First-principles data

* Au3In (I4/mmm): PBEsol mean atomic volume 17.9 A^3/atom; vs measured: Au3In (Pmmn): volume = 17.98 Å³/atom (diffraction)
* Li6VBr7Cl (I4mm): LDA mean atomic volume 19.4 A^3/atom
* Cs2PdI2Br4 (I4/mmm): TPSS mean atomic volume 38.2 A^3/atom; vs measured: volume = 36.38 Å³/atom (diffraction)
* NiAs-type CrTe: CHGNet 0.3.0 (machine-learned potential) mean atomic volume 23.2 A^3/atom; vs measured: volume = 21.31 Å³/atom (diffraction)
* 3C-AlN: PET-OMat-S (machine-learned potential) mean atomic volume 10.7 A^3/atom; vs measured: AlN (P63mc): volume = 10.43 Å³/atom (diffraction)
* Si3Ge5 (Amm2): GFN1-xTB (tight binding) mean atomic volume 23.4 A^3/atom
* ordered Cd0.5Zn0.5S (R3m): PBE mean atomic volume 23.0 A^3/atom
* Fe (Fm-3m): PBEsol (remark: doubtful) mean atomic volume 9.8 A^3/atom; vs measured: Fe (Im-3m): volume = 11.64 Å³/atom (10 K, diffraction)
* BeZnO2 (I-42d): MACE-MPA-0 (machine-learned potential) mean atomic volume 9.3 A^3/atom
* ordered Mg0.5Zn0.5O (Pmc21): PBE mean atomic volume 12.3 A^3/atom
* Au (Fm-3m): PBE+D3(BJ) mean atomic volume 17.2 A^3/atom; vs measured: volume = 16.96 Å³/atom (diffraction)
* zinc-blende AlAs: PBEsol+D3 mean atomic volume 23.0 A^3/atom; vs measured: volume = 22.67 Å³/atom (diffraction)
* PbSi5 (C2/m): PET-OMat-S (machine-learned potential) mean atomic volume 23.3 A^3/atom
* Co2HfSi2 (I4/mmm): PBEsol mean atomic volume 13.0 A^3/atom
* LuGa3 (Pm-3m): PBEsol mean atomic volume 17.7 A^3/atom; vs measured: volume = 18.11 Å³/atom (diffraction)
* ordered PtS0.5SeTe0.5 (P3m1): PBE+D3(BJ) mean atomic volume 20.1 A^3/atom
* ordered Hg0.5Zn0.5S0.5Se0.5 (R3m): Stillinger-Weber (force field) mean atomic volume 24.0 A^3/atom
* orthorhombic SnSe (Pnma): LDA mean atomic volume 25.7 A^3/atom; vs measured: SnSe (Fm-3m): volume = 27.27 Å³/atom (diffraction)
* lautite (CuAsS) (Pnma): PET-MAD-S 1.6 (machine-learned potential) mean atomic volume 19.3 A^3/atom; vs measured: volume = 19.37 Å³/atom (diffraction)
* AgRu (P-6m2): PBE mean atomic volume 15.6 A^3/atom
* Al2Cu (Immm): EAM (force field) (remark: doubtful: it relaxed to a cell whose proportions differ from the given one's by over 8%) mean atomic volume 13.7 A^3/atom; vs measured: Al2Cu (I4/mcm): volume = 14.96 Å³/atom (diffraction)
* molybdomenite (PbSeO3): rVV10 mean atomic volume 16.3 A^3/atom; vs measured: volume = 15.93 Å³/atom (diffraction)
* ZnInAl3 (P-1): MACE-MPA-0 (machine-learned potential) mean atomic volume 18.7 A^3/atom
* ordered Hf0.5Zr0.375Ti0.125S2 (P-3m1): r²SCAN+D3(BJ) mean atomic volume 22.1 A^3/atom
* ordered Zr0.5Ti0.5O2 (I41/a): SevenNet-0 (machine-learned potential) mean atomic volume 11.0 A^3/atom
* GaAlO3 (R-3): MACE-MPA-0+D3(BJ) (machine-learned potential) mean atomic volume 9.2 A^3/atom
* HfSiC2 (P3m1): MACE-MPA-0+D3(BJ) (machine-learned potential) mean atomic volume 13.0 A^3/atom
* Cu4MnCdSn2S8 (Amm2): LDA mean atomic volume 19.8 A^3/atom
* Cd2HgZn2Se4S (Cm): PET-OMAD-S (machine-learned potential) mean atomic volume 25.0 A^3/atom
* ordered Ge0.5Sn0.5O2 (Cmmm): SevenNet-l3i5 (machine-learned potential) mean atomic volume 11.2 A^3/atom
* Nb3Zr2N5 (C2/m): SevenNet-0 (machine-learned potential) mean atomic volume 11.6 A^3/atom
* AgAu3 (P-3m1): PET-OMat-S (machine-learned potential) mean atomic volume 17.9 A^3/atom